When NbTa<sub>2</sub>Si (space group #40) (-1% equibiaxial strain in (010)) is calculated with HSE06, the volume is 16.4 Å³ per atom.
We ran PET-MAD-S 1.6 (machine-learned potential) on ScRbTe<sub>2</sub> (space group #166) and found that its volume is 34.2 Å³ per atom.
We ran PBEsol on Al<sub>3</sub>PAsSb (space group #20) (under 3 GPa pressure) and found that its volume is 23.0 Å³ per atom.
When Mo<sub>2</sub>TiSi<sub>2</sub>C<sub>5</sub> (space group #160) (-1% equibiaxial strain in (0001)) is calculated with PBEsol, the volume is 11.5 Å³ per atom.
We ran r2SCAN+D3(BJ) on spinel CdAl2O4 (space group Fd-3m) and found that its volume is 10.4 Å³ per atom.
We ran HSE06 on GeSi<sub>5</sub>N<sub>8</sub> (space group #216) (+0.8% [111] uniaxial strain) and found that its volume is 8.5 Å³ per atom.
Experimentally, unstrained PbF4 (I4/mmm) has a volume of 14.48 Å³/atom (diffraction). We ran LDA on PbF<sub>4</sub> (space group #139) (+0.5% equibiaxial strain in (001)) and found that its volume is 13.3 Å³ per atom.
We ran PBEsol on Sc4P3S (space group Pm-3m) and found that its volume is 17.8 Å³ per atom.